Calculated properties

CaNi14FeO16 in Cmmm
functional: r2SCAN+U
average volume per atom: 9.5 A^3/atom

MoAl3 in Immm, No. 71
functional: r2SCAN meta-GGA
average volume per atom: 15.0 A^3/atom
experiment: MoAl3 (Cm): volume = 15.11 Å³/atom (diffraction)

α-FePO4
functional: HSE06 hybrid DFT
average volume per atom: 14.6 A^3/atom
experiment: volume = 13.73 Å³/atom (diffraction)

NaSc6RhI12 in R-3
functional: r2SCAN+rVV10
average volume per atom: 33.1 A^3/atom

Ni2Sn4Te in P-3m1, No. 164
functional: r2SCAN meta-GGA
average volume per atom: 23.4 A^3/atom

Na2Pd3Pt3GeSi3 in Cm, No. 8
functional: r2SCAN meta-GGA
average volume per atom: 16.9 A^3/atom

chalcopyrite MgSiSb2
functional: r2SCAN+rVV10
average volume per atom: 29.9 A^3/atom

Ni3Pb2Si in P63/mmc, No. 194
functional: r2SCAN meta-GGA
average volume per atom: 17.6 A^3/atom

LaAuAl6 in P4/mmm, No. 123
functional: r2SCAN meta-GGA
average volume per atom: 20.1 A^3/atom

Th2RhCu2 in Cmcm, No. 63
functional: DFT (PBEsol)
average volume per atom: 20.4 A^3/atom

ordered Cs2LiGe3Sb0.25As0.75 in R3, No. 146
functional: r2SCAN meta-GGA
average volume per atom: 32.1 A^3/atom

Pb7MoS24 in Pm, No. 6
functional: r2SCAN+rVV10
average volume per atom: 24.9 A^3/atom

Cu(NO3)2 in P41212, No. 92
functional: r2SCAN+U+rVV10
average volume per atom: 14.5 A^3/atom
experiment: Cu(NO3)2 (Pmn21): volume = 12.92 Å³/atom (diffraction)

Ti4Al2C3 in R-3m
functional: r2SCAN meta-GGA
average volume per atom: 12.5 A^3/atom

WPt3 in R-3m, No. 166
functional: r2SCAN meta-GGA
average volume per atom: 15.4 A^3/atom

Rb4Hf2B7N7F12 in P-3, No. 147
functional: r2SCAN meta-GGA
average volume per atom: 15.4 A^3/atom

Ge2Te3 in P-31m, No. 162
functional: r2SCAN+rVV10
average volume per atom: 29.6 A^3/atom

LaYCu2O2Se2 in P4mm, No. 99
functional: r2SCAN meta-GGA
average volume per atom: 17.3 A^3/atom

cotunnite-type SnCl2 in Pnma, No. 62
functional: r2SCAN+rVV10
average volume per atom: 26.2 A^3/atom
experiment: volume = 26.49 Å³/atom (diffraction)

CsRbBeSiTe4 in C2, No. 5
functional: r2SCAN+rVV10
average volume per atom: 36.5 A^3/atom

Cd3In2Sn3O12 in P21/m, No. 11
functional: r2SCAN meta-GGA
average volume per atom: 12.2 A^3/atom

Cs2Cu2TiSiO6 in P2/c, No. 13
functional: r2SCAN+rVV10
average volume per atom: 17.3 A^3/atom

Re5C2N2 in P63mc, No. 186, spin-unpolarized
functional: r2SCAN meta-GGA
average volume per atom: 11.0 A^3/atom

SrLaZnTaO6 in Pc
functional: HSE06 hybrid DFT
average volume per atom: 12.8 A^3/atom

Lu2Ti2O5Se2 in I4/mmm, No. 139
functional: r2SCAN meta-GGA
average volume per atom: 15.4 A^3/atom

Mg2OTe in P4/nmm, No. 129
functional: r2SCAN meta-GGA
average volume per atom: 17.6 A^3/atom

Ba7Ca8Ni(O2)16 in P1
functional: PBE0
average volume per atom: 14.5 A^3/atom

AlF3 in Pnma
functional: r2SCAN meta-GGA
average volume per atom: 9.9 A^3/atom
experiment: AlF3 (R-3c): volume = 10.90 Å³/atom (diffraction)

CsNb16Si4Te16 in P4/m, No. 83
functional: r2SCAN+rVV10
average volume per atom: 28.4 A^3/atom

Gd3O(CO3)3(OH) in C2
functional: r2SCAN meta-GGA
average volume per atom: 11.1 A^3/atom

Y2Bi12ScIrO24 in R-3, No. 148
functional: r2SCAN meta-GGA
average volume per atom: 16.6 A^3/atom

Pb8Bi9Te9 in Amm2, No. 38, spin-unpolarized
functional: r2SCAN+rVV10
average volume per atom: 34.4 A^3/atom